Computed values

* Ta2BC [Cmcm]: PBEsol bulk modulus 304 GPa
* Y2SiTe [R-3m]: r²SCAN+rVV10 bulk modulus 65 GPa
* Fe5Al2Si [I4/mmm, tetragonal]: r2SCAN bulk modulus 140 GPa
* TiFeNi6 [Fm-3m]: r2SCAN bulk modulus 210 GPa
* Zr2Ni [I4/mcm, tetragonal]: PBEsol bulk modulus 130 GPa; vs experiment: bulk modulus = 119 GPa (CuAl2 type (C16), extrapolated to 0 K)
* Mg2AlSbN4 [Pmn21]: r2SCAN bulk modulus 147 GPa
* BiCu3Mg2O6 [R-3c, rhombohedral]: r2SCAN bulk modulus 115 GPa
* scheelite-type LaAsO4: r²SCAN+rVV10 bulk modulus 143 GPa
* NaBaTeF [P4/nmm]: r²SCAN+rVV10 bulk modulus 37 GPa
* Ca2Ti3O8 [C2/m, monoclinic]: r²SCAN+U bulk modulus 140 GPa
* Ba2Nb5O9 [P4/mmm, tetragonal]: r2SCAN bulk modulus 194 GPa
* WC-type HfS: r2SCAN bulk modulus 160 GPa
* BaIn2F8 [C2/m, monoclinic]: r2SCAN bulk modulus 106 GPa
* SrZn2As2 [P-3m1]: r²SCAN+rVV10 bulk modulus 64 GPa
* Heusler Co2VSi: r2SCAN bulk modulus 242 GPa
* Zn2PI [I-42d, tetragonal]: r2SCAN bulk modulus 44 GPa
* RhPt3Bi8 [P2/m]: r²SCAN+rVV10 bulk modulus 95 GPa
* ordered Hg0.5Cd0.5Te [R3m, rhombohedral]: r²SCAN+rVV10 bulk modulus 43 GPa
* ordered GeTe0.875S0.125 [R3m, rhombohedral]: r²SCAN+rVV10 bulk modulus 37 GPa
* half-Heusler MgPtSb: r2SCAN bulk modulus 105 GPa
* TaPd9Sn2 [P4/mmm]: r2SCAN bulk modulus 180 GPa
* johannsenite (CaMnSi2O6): r²SCAN+U bulk modulus 107 GPa; vs experiment: bulk modulus = 97.3 GPa (single crystal, high-pressure single-crystal X-ray diffraction)
* Ba2Ag3Ga [Imm2, orthorhombic]: r²SCAN+rVV10 bulk modulus 39 GPa
* ordered Mg0.4Zn0.6Se0.2S0.8 [I-4m2, tetragonal]: r²SCAN+rVV10 bulk modulus 70 GPa
* TaIr5 [P4/mmm, tetragonal]: r²SCAN+rVV10 bulk modulus 367 GPa
* ordered Sn0.125Si0.875 [P-43m, cubic]: r²SCAN+rVV10 bulk modulus 88 GPa
* BaSiO3 [P-1, triclinic]: r2SCAN bulk modulus 66 GPa
* OsSbTe [P21/c]: r²SCAN+rVV10 bulk modulus 132 GPa
* Cs2Mg3Te4 [Ibam]: r²SCAN+rVV10 bulk modulus 20 GPa
* AuTl2Sn3 [Cm, monoclinic]: r2SCAN bulk modulus 40 GPa
* Ba3(BO3)P [P6_3/mmc, hexagonal]: r2SCAN bulk modulus 49 GPa
* RuSb [Pnma, orthorhombic]: r2SCAN bulk modulus 158 GPa